Formula & Space group & System & observed & Method & Remark & Result \\
\hline
V3S2Te4 & P3m1 & - & - & rev-vdW-DF2 & - & calculated density 5.955 g/cm^3; mean distance to the closest neighbouring atom 2.589 Å; cell length a 3.417 Å; c-axis length 20.06 Å; avg. NN distance at the V site (6 neighbors) 2.591 Å \\
Cd3HgS4 & Amm2 & -0.75% biaxial strain in the (010) plane & - & DFT-HSE06 & - & atomic volume 26.8 A^3/atom \\
La2Sc2HfZrPt4 & C222 & - & - & HSEsol+SOC & - & computed energy band gap 0.00 eV \\
RuRhCo4 & C2/m & - & - & DFT-r2SCAN & - & net magnetization 1.64 μB/atom \\
Ba4Pd4Li3CuZn4 & R3m & - & - & DFT-PBEsol & - & elastic tensor component C33 59.59 GPa; elastic tensor component C44 10.64 GPa; Poisson's ratio νH in the Hill approximation 0.335; speed of sound (longitudinal, polycrystalline) 3.297 km s⁻¹; polycrystalline shear wave velocity 1.644 km s⁻¹; Debye temperature (elastic) 192.8 K \\
cobalt antimonide (Co3Sb) & Pm-3m & - & - & WC & - & DOS within ~0.2 eV of EF 1.226 states/eV per atom; ⟨vF⟩ 1.444 10⁵ m/s; G_VRH 120.9 GPa; VRH Young's modulus 307.3 GPa; elastic tensor component C11 352.0 GPa; elastic tensor component C12 159.2 GPa \\
TaCo intermetallic & Pm-3m & -2% biaxial strain in the (001) plane & - & DFT-r2SCAN & not the ground state; doubtful & local orbital moment on the most magnetic species 0.093 μB; E(ε) − E(0) 12.20 meV atom⁻¹; direction-averaged in-plane stress σip (positive for tension) -7.004 GPa \\
magnesium cadmium zinc oxide (Mg2Cd3ZnO6) & P2/m & -1.5% uniaxial strain along [010] & - & DFT-PBEsol & doubtful: the gap is so narrow that the bands may be inverted & hole eff. mass (directional harmonic avg.) 0.764 mₑ \\
Mg4CoPd2Ag & R-3m & - & - & DFT-r2SCAN & not the ground state & calculated density 6.164 g/cm^3; mean distance to the closest neighbouring atom 2.710 Å; cell length a 4.494 Å; c-axis length 22.04 Å; avg. NN distance at the Co site (8 neighbors) 2.721 Å \\
Ca5Ga4Sn intermetallic & P4/mmm & - & - & DFT-HSE06 & - & ΔEf -0.44 eV atom⁻¹ \\
lanthanum nickel silicide (LaNi9Si2) & I4_1/amd & - & - & DFT-PBE & - & atomic volume 12.6 A^3/atom \\
Cu3AsTe4 & Pmn2_1 & -0.75% biaxial strain in the (001) plane & - & DFT-HSE06 & - & DOS within ~0.4 eV of EF 0.220 states/eV per atom \\
lead tin oxide (PbSnO3) & I4/mcm & +1.5% biaxial strain in the (001) plane & unstrained PbSnO3 (Fd-3m): band gap = 2.8 eV (powder, UV-vis diffuse reflectance) & WC & - & computed energy band gap 1.52 eV \\
Ni2OCl2 & I4_1/amd & - & - & DFT-HSE06 & - & computed lowest direct band-gap energy E_dir 3.309 eV \\
vanadium tungsten carbide (V2W2C3) & C2/m & - & - & mBEEF & doubtful: it includes the strain energy of another functional's geometry & ΔEf -0.24 eV atom⁻¹ \\
lithium magnesium platinum arsenide (LiMgPtAs) & F-43m & - & - & MACE-MPA-0 (machine-learned potential) & - & G_VRH 14.88 GPa; VRH Young's modulus 42.34 GPa; elastic tensor component C11 93.83 GPa; elastic tensor component C12 89.30 GPa; elastic tensor component C44 39.43 GPa; Poisson's ratio νH in the Hill approximation 0.422 \\
niobium platinum sulfide (NbPt3S8) & P-3m1 & +3.6% biaxial strain in the (0001) plane, other dimensions held & - & HSE06+D3(BJ) & - & DOS within ~0.4 eV of EF 0.149 states/eV per atom \\
Al4TeSe5 & C2 & - & - & DFT-r2SCAN & - & hole eff. mass (directional harmonic avg.) 1.092 mₑ; 50th-percentile optical transition energy 5.103 eV \\
Ti4IrCo intermetallic & P4/mmm & - & - & vdW-DF & - & DOS within ~0.2 eV of EF 0.607 states/eV per atom; spin polarization near the Fermi level 3.86 % \\
KZn2BO3F2 & R32 & - & - & DFT-PBEsol & doubtful & c-axis length 20.61 Å \\
titanium tin platinum selenide (TiSn2Pt2Se10) & P3m1 & +1.2% uniaxial strain along [1-100] & - & r2SCAN+rVV10 & - & computed energy band gap 0.00 eV \\
indium selenide (InSe) & - & free-standing 2D crystal, +0.8% uniaxial strain along a shortest lattice vector & - & PBEsol+D3(BJ) & - & electron effective mass m* 0.18 mₑ \\
elpasolite Cs2NaInBr6 & - & - & - & BEEF-vdW & - & G_VRH 9.00 GPa; VRH Young's modulus 22.61 GPa; elastic tensor component C11 28.70 GPa; elastic tensor component C12 8.85 GPa; elastic tensor component C44 8.43 GPa \\
rhombohedral Lu6MoO12 & R-3 & - & - & DFT-HSE06 & - & ΔEf -3.38 eV atom⁻¹ \\